DFT results

ordered Cd0.25Mg0.75S (space group Pmm2); r²SCAN; volume: 23.3 Å³ per atom
BeCd3HgTe5 (space group P1); r²SCAN; hole mass (harmonic mean over directions): 0.214 m_e; highest zone-centre vibration of the computed cell: 403.7 cm⁻¹; energy of mixing from BeCd4Te5 and BeHg4Te5 in the I-4 structure: 1.424 meV/atom
Mg3Zn3S2Se4 (space group Cm), +2% uniaxial strain along [010], other dimensions held; GGA-PBEsol; energy relative to the unstrained cell: 2.517 meV/atom; uniaxial stress, positive in tension: 1.726 GPa
In3Al2N3P2 (space group R3m), on the lattice of Ga3Al2N3P2; TASK; density of states within about 0.2 eV of the Fermi level: 0.061 states/eV per atom
LaYSc2Sb2 (space group Imma); HSE; energy of formation: -1.02 eV per atom
CoRh2In (space group Fm-3m); r²SCAN; density: 10.74 g/cm³; mean distance to the nearest neighbour: 2.671 Å; lattice constant a: 6.168 Å; mean distance from the Co site to its 8 nearest neighbours: 2.671 Å
Sn2Si (space group P3m1); r²SCAN; volume: 29.8 Å³ per atom
Ti2Zr2BiSb (space group Cmcm); r²SCAN; density: 7.788 g/cm³; mean distance to the nearest neighbour: 2.846 Å; lattice constant a: 5.847 Å; lattice constant b: 15.18 Å; lattice constant c: 5.850 Å; mean distance from Bi to its 9 nearest neighbours: 2.991 Å
CaMgH2N2 (space group Pnnm); GGA-PBEsol (remark: doubtful: the cell and its end members may not have kept one structure); energy of mixing from MgHN and CaHN in the Ama2 structure: 72.00 meV/atom
Mg2Zn3CdSe2Te4 (space group C2); r²SCAN; mean electron mass: 0.14 electron masses
Al5As4Sb (space group R3m); r²SCAN; mean electron mass: 0.33 electron masses
Rb2MgO2 (space group Ibam); GGA-PBEsol; bulk modulus: 42 GPa
Cd2ZnTe3 (space group P3m1), -0.5% biaxial strain in the (0001) plane; HSE; lattice constant a: 4.514 Å; lattice constant c: 11.21 Å; density: 5.647 g/cm³; mean distance to the nearest neighbour: 2.746 Å; shortest distance from Zn to its first shell of neighbours: 2.661 Å; longest distance from Zn to its first shell of neighbours: 2.727 Å
ordered CdBr0.75Cl1.25 (space group Pm); PET-OMAD-S+D3(BJ) (machine-learned potential); energy of formation: -1.13 eV per atom
Ca4Au (space group Pm-3m); MACE-MPA-0 (machine-learned potential); energy of formation: -0.32 eV per atom
TeO2 (space group Fdd2), +1% biaxial strain in the (001) plane; r²SCAN; volume: 16.1 Å³ per atom [expt.: unstrained TeO2 (P41212): volume 14.70 Å³/atom (diffraction)]